{"compound": "hexagonal AuCuGa2O4", "space_group": "#187", "system": "at 16 GPa", "method": "DFT-r2SCAN", "calculated smallest valence-to-conduction band gap at the same k-point [eV]": 2.082}
{"compound": "orthorhombic KTe", "space_group": "#55", "system": "-1.6% (001) biaxial strain", "method": "DFT-PBEsol", "average volume per atom [Å3/atom]": 33.3, "measured": "unstrained KTe (P63/mmc): volume 42.70 Å³/atom (diffraction)"}
{"compound": "trigonal GaBNSb", "space_group": "#156", "method": "DFT-r2SCAN", "calculated Eg [eV]": 0.00}
{"compound": "Al4AsSe3", "space_group": "I4/mmm", "method": "DFT-HSE06", "compression modulus [GPa]": 78}
{"compound": "Na2K3Br5", "space_group": "C2/m", "system": "on the lattice of Na2Tl3Br5", "method": "HSE12s", "calculated smallest valence-to-conduction band gap at the same k-point [eV]": 5.396}
{"compound": "A15 V3Pt", "space_group": "#223", "system": "[110] axis strained uniaxially by +1.5%", "method": "DFT-r2SCAN", "ρ [g/cm3]": 10.50, "mean nearest-neighbor separation [angstrom]": 2.461, "shortest V nearest-neighbour distance [angstrom]": 2.385, "maximum first-shell bond length around vanadium [angstrom]": 2.966, "strain averaged over the two transverse directions [%]": -0.465}
{"compound": "monoclinic KTlCu4Nb2S8", "space_group": "#6", "method": "DFT-r2SCAN", "shortest Nb nearest-neighbour distance [angstrom]": 2.282, "maximum first-shell bond length around niobium [angstrom]": 2.332}
{"compound": "rhombohedral LaNiCu2", "space_group": "#160", "method": "PET-OMat-S (machine-learned potential)", "min. optical phonon freq. at Γ (imag. as negative) [cm^-1]": 72.73}
{"compound": "H2Ba2SOI2", "space_group": "Cm", "system": "on the lattice of H2Pb2SOI2", "method": "r²SCAN+rVV10", "min. optical phonon freq. at Γ (imag. as negative) [cm^-1]": -179.0}
{"compound": "tetragonal ZrPd6Sb", "space_group": "#123", "method": "DFT-PBEsol", "density of states within about 0.2 eV of the Fermi energy [states/eV per atom]": 0.462, "GH [GPa]": 66.93, "Hill-averaged Young's modulus [GPa]": 179.1, "elastic stiffness coefficient c11 [GPa]": 280.0, "elastic stiffness coefficient c12 [GPa]": 119.1, "elastic stiffness coefficient c13 [GPa]": 149.5}
{"compound": "monoclinic Be2Br3I", "space_group": "#8", "system": "fixed Be2Cl3I cell", "method": "HSE06+D3", "min. optical phonon freq. at Γ (imag. as negative) [cm^-1]": 42.97}
{"compound": "rhombohedral Cu3TaS3Te", "space_group": "#160", "method": "PET-MAD-S 1.6 (machine-learned potential)", "average volume per atom [Å3/atom]": 22.1}
{"compound": "cubic CsK2Sb", "space_group": "#225", "system": "-2% (001) biaxial strain", "method": "AM05", "average volume per atom [Å3/atom]": 39.7}
{"compound": "rhombohedral Ba4N2FBr", "space_group": "#166", "method": "DFT (LDA)", "heat of formation [eV/atom]": -2.05}
{"compound": "trigonal AlSbSiS", "space_group": "#156", "method": "MACE-MPA-0+D3(BJ) (machine-learned potential)", "min. optical phonon freq. at Γ (imag. as negative) [cm^-1]": 63.03}
{"compound": "SrAu2Te2", "space_group": "I4/mmm", "method": "DFT-PBEsol", "heat of formation [eV/atom]": -0.53}
{"compound": "tetragonal Fr2NbOF5", "space_group": "#107", "method": "DFT-r2SCAN", "remark": "without LO-TO splitting", "highest-frequency Γ mode without LO–TO splitting [cm^-1]": 889}
{"compound": "triclinic Cd2MgZn3O6", "space_group": "#1", "method": "MACE-MPA-0 (machine-learned potential)", "GH [GPa]": 31.79, "Hill-averaged Young's modulus [GPa]": 86.89, "ν (Hill average)": 0.367, "polycrystalline P-wave velocity [km s⁻¹]": 5.260, "transverse sound velocity vt of the polycrystalline aggregate [km s⁻¹]": 2.414, "elastic Debye temperature θD [K]": 338.2}
{"compound": "orthorhombic BaCaSe6", "space_group": "#38", "method": "PET-OMat-S+D3(BJ) (machine-learned potential)", "remark": "doubtful: the cell and its end members may not have kept one structure", "formation energy referenced to the Cmcm phases of BaSe3 and CaSe3 [meV atom⁻¹]": 35.93}
{"compound": "orthorhombic Au4SnIn", "space_group": "#65", "method": "DFT (LDA)", "remark": "doubtful: it relaxed to a cell whose proportions differ from the given one's by over 8%", "heat of formation [eV/atom]": -0.12}
{"compound": "KGaH", "space_group": "R-3m", "method": "r²SCAN+rVV10", "calculated Eg [eV]": 0.00}
{"compound": "trigonal Cd6STe5", "space_group": "#164", "method": "MACE-MPA-0 (machine-learned potential)", "elastic stiffness coefficient c44 [GPa]": 18.97, "ν (Hill average)": 0.336, "polycrystalline P-wave velocity [km s⁻¹]": 3.160, "transverse sound velocity vt of the polycrystalline aggregate [km s⁻¹]": 1.572, "elastic Debye temperature θD [K]": 173.8}
{"compound": "cubic MgCd3O4", "space_group": "#215", "system": "[110] axis strained uniaxially by +1.5%", "method": "DFT-HSE06", "calculated smallest valence-to-conduction band gap at the same k-point [eV]": 1.790, "strain energy [meV atom⁻¹]": 0.775, "uniaxial stress (tension positive) [GPa]": 1.091}
{"compound": "rhombohedral MgHgZn2Se4", "space_group": "#160", "method": "optB88-vdW", "remark": "doubtful: the gap is so narrow that the bands may be inverted", "me* [m_0]": 0.05}
{"compound": "monoclinic Co2P2SeS", "space_group": "#4", "method": "PBEsol+U", "average volume per atom [Å3/atom]": 13.5}
{"compound": "orthorhombic ScPb2NbO6", "space_group": "#38", "method": "evGW0@r²SCAN", "calculated Eg [eV]": 4.29, "measured": "ScPb2NbO6 (alloy, Pm-3m): band gap 3.2 eV (optical absorption edge)"}
{"compound": "2H-NbSe2", "system": "+4.5% (0001) biaxial strain, out-of-plane dimension fixed", "method": "r²SCAN+D3(BJ)", "min. optical phonon freq. at Γ (imag. as negative) [cm^-1]": 15.89}
{"compound": "monoclinic Ba2SiO4", "space_group": "#11", "method": "DFT-HSE06", "average volume per atom [Å3/atom]": 18.1, "measured": "Ba2SiO4 (Pnma): volume 15.84 Å³/atom (diffraction)"}
{"compound": "orthorhombic Zr2WN3", "space_group": "#71", "method": "DFT-PBEsol", "compression modulus [GPa]": 302}
{"compound": "tetragonal Pt5Au", "space_group": "#123", "system": "-2.4% (001) biaxial strain", "method": "SevenNet-0 (machine-learned potential)", "average volume per atom [Å3/atom]": 15.9}
{"compound": "cubic CsRbTe", "space_group": "#216", "method": "DFT-r2SCAN", "ρ [g/cm3]": 3.399, "mean nearest-neighbor separation [angstrom]": 3.801, "unit cell dimension a [angstrom]": 8.777, "minimum pair distance r_min around Rb sites [angstrom]": 3.801}
{"compound": "rhombohedral Al7As6Sb", "space_group": "#160", "method": "DFT-PBEsol", "average volume per atom [Å3/atom]": 23.7}